Calculated properties

## niobium vanadium oxide Nb₇V₂O₁₀ (P4/mmm, #123)
r2SCAN+U, with independent particles results
film's extinction coefficient k at 365 nm: 1.93
film's refractive index n at 365 nm: 2.32

## Pd3SnO8 (Pmn21)
strained cells' levels (r2SCAN, without spin-orbit coupling) results
electrons' deformation potential: 4.5 eV

## Ti₂AlMg₂Lu₃O₁₂ (I4₁/acd, #142)
r2SCAN with the gap of HSE06, with independent particles results
highest principal long-wave refractive index: 1.95
energy of the single oscillator that stands for its dispersion: 10.2 eV

## Ge₃Te₂Cl₆ (P2₁/c, #14)
r2SCAN+rVV10 results
calculated least direct gap: 0.63 eV

## scandium zirconium vanadium oxide ScZrV₂O₆ (R3, #146)
r2SCAN results
formation energy: -3.2 eV per atom

## terbium yttrium nitride Tb₅YN₄ (P3̄m1, #164)
r2SCAN results
remark: 4f moments left out; the magnetic order is undecided
lead of parallel spins over the best other order: 0.0 meV per magnetic atom

## Cs₂TlScB₂O₆ (P2₁, #4), (001)-oriented surface
r2SCAN results
surface energy: 0.1 J/m²

## fcc Al
r2SCAN results
volume: 16 Å³ per atom
experimental value: volume = 16.41 Å³/atom (diffraction)